First-principles data

Crystal & Symmetry & System & Functional & Remark & Result & measured \\
\hline
Zr4Ti3N7 & P-1 & neutral Ti vacancy (site 2 of 2), 28-atom cell & LDA & - & electronic density of states near the Fermi level (within about 0.4 eV) 0.318 states/eV per atom & - \\
monoclinic Zr$_2$HfS$_3$Se$_3$ & Cm, #8 & - & rev-vdW-DF2 & - & m$_h$* (harmonic average over directions) 0.266 m_0; HfSSe–ZrSSe mixing energy (Cm endmembers as reference) -0.494 meV per atom & - \\
Li2In2SiS6 & Cc & neutral Li-on-Si antisite, 44-atom cell, from the pure elements & r2SCAN+D4 & doubtful: it includes the strain energy of another functional's geometry & formation energy 2.91 eV & - \\
orthorhombic AgBaSi & Immm, #71 & (100) face, 6.7 Å thin film & r2SCAN+SOC & - & work function Φ 3.21 eV & - \\
tetragonal MoV$_2$ & I4/mmm, #139 & - & r2SCAN & - & lattice parameter a 3.035 Å; unit-cell edge length c 9.086 Å; density 7.851 g/cm^3; mean nearest-neighbour (NN) spacing 2.623 Å; min. internuclear distance 2.623 Å & - \\
SnSeTe & Pnma & - & HSE06 & - & electronic density of states near the Fermi level (within about 0.4 eV) 0.089 states/eV per atom & - \\
FeCoSi & Pnma & (010) surface, 5.6 Å film & HSE06 & - & electronic density of states near the Fermi level (within about 0.2 eV) 0.216 states/eV per atom; electron spin polarization in an energy window around E$_F$ 8.75 %; maximum site-projected spin moment 3.158 μ_B & - \\
tetragonal cobalt distannide (CoSn$_2$) & I4/mcm, #140 & - & TM & - & electronic density of states near the Fermi level (within about 0.4 eV) 0.549 states/eV per atom & - \\
hexagonal BiSnAu$_2$ & P$\bar{6}$m2, #187 & - & r2SCAN+SOC & - & electronic density of states near the Fermi level (within about 0.2 eV) 0.394 states/eV per atom & - \\
monoclinic Cd$_2$Li$_2$KCsO$_4$ & Cm, #8 & - & SevenNet-l3i5 (machine-learned potential) & - & ΔH$_f$ -1.33 eV atom⁻¹ & - \\
orthorhombic Ga$_4$NPAs$_2$ & Pmm2, #25 & antimony substituting for nitrogen, 1 out of 4 & LDA & doubtful: the average over energy may be far from the value at the Fermi level itself, and can even change the other way & electronic density of states near the Fermi level (within about 0.4 eV) 0.056 states/eV per atom & - \\
vysotskite (palladium monosulfide) & - & - & vdW-DF-cx & doubtful: it includes the strain energy of another functional's geometry & ΔH$_f$ -0.50 eV atom⁻¹ & formation enthalpy = -75 kJ/mol \\
tetragonal Al$_5$CoSc & P4/mmm, #123 & iron substituting for cobalt, 1 out of 4 & PBEsol & - & electronic density of states near the Fermi level (within about 0.4 eV) 0.361 states/eV per atom & - \\
hexagonal AlCoU & P$\bar{6}$2m, #189 & - & PBEsol & - & lattice parameter a 6.442 Å; unit-cell edge length c 3.984 Å & a = 6.686, c = 3.966 Å \\
Ti3GaC & Cmmm & neutral Ti interstitial, 30-atom cell, from the pure elements & HSE06 & doubtful: it includes the strain energy of another functional's geometry & formation energy 2.60 eV & - \\
orthorhombic silver antimony disulfide (AgSbS$_2$) & Pnma, #62 & (100) face, 9.3 Å thin film & HISS & - & electron affinity (EA) 4.54 eV & - \\